DFT results

At the r2SCAN level, Y₂ThNi₉ (No. 166) shows a volume per atom of 14.3 Å^3/atom.

According to r2SCAN, a PtTi₁₁O₂₄(001) slab (No. 8) (on: cation) (remark: with the H2O split) has a ΔE_ads(H₂O) at a metal/metalloid cation site of -1.72 eV and an E_ads(H₂O) − E_ads(NH₃) on a metal or metalloid ion of 0.48 eV.

At the r2SCANh level, KBa₁₄Bi₆In₆IO₄₂ (No. 148) shows a net spin moment of 0.00 μ_B/atom.

According to r2SCAN, a Sc₅Ir₄Ga(130) slab (No. 83) has a surface energy γ of 1.77 J m-2.

According to r2SCAN+U, Mg₅NiO₆ (No. 38) has a density of 3.48 g/cm3 and a formation energy ΔE_cp relative to the most competing phases of 94 meV/atom.

According to r2SCAN+U, Cu₂Mn₃O₈ (No. 12) (remark: the magnetic order is undecided) has a net spin moment of 0.00 μ_B/atom.

At the r2SCAN+rVV10 level, Ca3MgSnTe5 (R3m) shows a rigidity modulus of 26 GPa and a Young's modulus (Y) of 66 GPa.

At the r2SCAN level, YCo4B4 (P42/n) (remark: the magnetic order is undecided) shows a largest atom-resolved magnetic moment of 0.27 μ_B, a J_s of 0.00 T, an absolute value of the spin polarization at E_F of 0.00 % and a lowest energy among non-FM spin configurations, referenced to FM of -1 meV per magnetic atom.

At the r2SCAN level, CaLa₂Ga₆ (No. 191) shows a ΔH_f of -0.74 eV per atom.

At the r2SCAN+rVV10 level, AcSCl (No. 61) shows a net spin moment of 0.00 μ_B/atom.

According to r2SCAN+rVV10, In3Se4S (P1) has a net spin moment of 0.00 μ_B/atom.

At the r2SCAN level, the point defect V_Bi⁰ in Bi₂ThO₄S (No. 10) (in the bismuth-rich limit) shows an energy of formation of 4.21 eV.

According to r2SCAN+rVV10, Ba2AlSe3 (C2/m) has a density of 4.37 g/cm3, a formation energy ΔE_cp relative to the most competing phases of 112 meV/atom and a cohesive energy E_c of 4.53 eV per atom.

At the r2SCAN+rVV10 level, Ta₁₀Te₅Se₁₃ (No. 36) shows a ΔH_f of -0.77 eV per atom.

At the r2SCAN+rVV10 level, LaAcN₂ (No. 25) shows a density of 8.20 g/cm3, a formation energy ΔE_cp relative to the most competing phases of 4 meV/atom and a cohesive energy E_c of 5.88 eV per atom.

According to r2SCAN, CsCo₆Ge₈ (No. 191) has a density of 6.46 g/cm3, a formation energy ΔE_cp relative to the most competing phases of 93 meV/atom, a cohesive energy E_c of 4.04 eV per atom and a DOS at the Fermi level of 0.78 per eV per atom.

At the r2SCAN level, LaIrO₄ (No. 14) shows a ΔH_f of -2.06 eV per atom.

According to r2SCANh, K₇AgBiTa₇O₂₄ (No. 160) has a net spin moment of 0.00 μ_B/atom.

According to r2SCAN+rVV10, Rb₄MgBr₆ (No. 167) has a rigidity modulus of 10 GPa and a Young's modulus (Y) of 25 GPa.

At the r2SCAN, against HSE06's band edges level, interstitial H in Hg2SnSiP4 (I-4) shows a ΔE_form(H_i, q = +1) at the VBM of 0.45 eV.

According to r2SCAN, Ti₇Ir₂C₆ (No. 164) has a density of 7.85 g/cm3, a formation energy ΔE_cp relative to the most competing phases of 101 meV/atom, a cohesive energy E_c of 7.04 eV per atom and a DOS at the Fermi level of 0.19 per eV per atom.

According to SCAN, NiAs-type MgTe (P63/mmc) has a volume per atom of 26.1 Å^3/atom. In the lab, MgTe (P63mc) shows a volume of 32.42 Å³/atom (diffraction).

According to r2SCAN, Ta₃Ni₇Sb₂ (No. 115) has a rigidity modulus of 39 GPa and a Young's modulus (Y) of 101 GPa.

At the r2SCAN level, W₄Re₄Si₁₆H (No. 25) (spin-restricted) shows a volume per atom of 12.9 Å^3/atom.

According to r2SCAN, for its lowest face, CsPaO₃ (No. 221) has a γ_s of 0.69 J m-2 and a surface ionization energy of 4.15 eV.

According to r2SCAN, BaLaCuTiO₆ (No. 123) has a calculated band gap of 0.00 eV.

According to r2SCAN, a zinc-blende CoN(110) slab has a work function φ of 5.07 eV.

At the r2SCAN+rVV10 level, CsLu₂CuTeSe₃ (No. 63) shows a ΔH_f of -1.54 eV per atom.

At the r2SCAN level, SiO2 (C2/m) shows a net spin moment of 0.00 μ_B/atom.

At the r2SCAN level, a CrW₂N₃(116) slab (No. 63) shows a surface energy γ of 2.17 J m-2.

According to r2SCAN, Pd₈Zr₃₃N₃₀ (No. 139) has a formation energy ΔE_cp relative to the most competing phases of 72 meV/atom, a cohesive energy E_c of 6.84 eV per atom and a DOS at the Fermi level of 0.36 per eV per atom.

At the r2SCAN level, an orthorhombic LaVO₃(121) slab shows a surface energy γ of 1.28 J m-2.